Simulation summary

## CsK2Pd2H3 (space group I4/mmm)
r²SCAN results
formation energy per atom: -0.25 eV per atom

## LaAuSi (space group P-6m2)
r²SCAN results
formation energy per atom: -0.93 eV per atom

## CdSiO3 (cadmium metasilicate) (space group C2/c)
r²SCAN results
formation energy per atom: -2.34 eV per atom
observed: CdSiO3 (phase not stated): formation enthalpy = -1189 kJ/mol (298 K)

## LiSrTaO4 (space group P4/nmm)
r²SCAN results
formation energy per atom: -3.04 eV per atom

## Cs3CoO3(O2) (space group C2/m)
r2SCAN+U results
formation energy per atom: -1.25 eV per atom

## perovskite potassium tantalate
r²SCAN results
formation energy per atom: -2.92 eV per atom
observed: formation enthalpy = -1408 kJ/mol (perovskite, powder, calorimetry)

## FeVOF6 (space group Cmc21)
r2SCAN+rVV10 results
formation energy per atom: -2.74 eV per atom

## TaCS (space group P-3m1)
r2SCAN+rVV10 results
formation energy per atom: -0.42 eV per atom

## Eu3(PO4)2 (europium(II) phosphate) (space group R-3m)
r2SCAN+rVV10 results
formation energy per atom: -3.15 eV per atom

## Cs2MnF4 (cesium tetrafluoromanganate(II)) (space group I4/mmm)
r2SCAN+U results
formation energy per atom: -3.00 eV per atom

## rock-salt BaS (space group Fm-3m)
HSEsol results
formation energy per atom: -2.34 eV per atom
observed: formation enthalpy = -460 kJ/mol (298 K)

## SrGeOS2 (space group P212121)
r²SCAN results
formation energy per atom: -1.66 eV per atom

## Na2Cu2TiS4 (space group Cm)
GGA-PBE results
formation energy per atom: -0.98 eV per atom

## La2U3O12 (space group P-3m1)
r²SCAN results
formation energy per atom: -3.42 eV per atom

## Be8BC3H (space group P4mm)
r²SCAN results
formation energy per atom: -0.11 eV per atom

## Li5CdGeBi (space group R3m)
GGA-PBE results
formation energy per atom: -0.40 eV per atom

## LaPd5Au2 (space group P4/mmm)
r2SCAN+rVV10 results
formation energy per atom: -0.43 eV per atom

## K5SbTe (space group P4/mmm)
GGA-PBE results
formation energy per atom: -0.66 eV per atom

## MgMoO4 (space group P6422)
GGA-PBE results
formation energy per atom: -2.31 eV per atom
observed: MgMoO4 (C2/m): formation enthalpy = -341.2 kcal/mol (298 K, EMF)

## NiB2O4 (nickel metaborate) (space group P6122)
r2SCAN+U results
formation energy per atom: -2.17 eV per atom

## LaZnSb2 (space group P4/nmm)
r2SCAN+rVV10 results
formation energy per atom: -0.77 eV per atom

## V4BeSiSb2 (space group I4/mcm), no spin
r²SCAN results
formation energy per atom: -0.13 eV per atom

## NaCd2 (space group Fd-3m)
r²SCAN results
formation energy per atom: -0.13 eV per atom
observed: NaCd2 (γ): formation enthalpy = -35 kJ/mol, or -0.121 eV/atom

## Ac4NiPdO8 (space group Cmmm)
r2SCAN+U results
formation energy per atom: -2.84 eV per atom

## Na2Ba2ZrO5 (space group P4/mmm)
r²SCAN results
formation energy per atom: -2.68 eV per atom

## CsAgSe (space group P63/mmc)
GGA-PBE results
formation energy per atom: -0.70 eV per atom

## NaInAl2S4 (space group P4/mcc)
r2SCAN+rVV10 results
formation energy per atom: -1.19 eV per atom

## Ti2Fe3SbTe (space group Fd-3m)
GGA-PBEsol results
formation energy per atom: -0.23 eV per atom

## GePN3 (space group Cc)
r²SCAN results
formation energy per atom: -0.27 eV per atom

## BaGaSiH (space group P3m1)
HSE06 results
formation energy per atom: -0.48 eV per atom

## MgS2 (space group Pnnm)
HSEsol results
formation energy per atom: -1.06 eV per atom

## Cs2HfCl6 (space group P-3m1)
HSEsol results
formation energy per atom: -2.20 eV per atom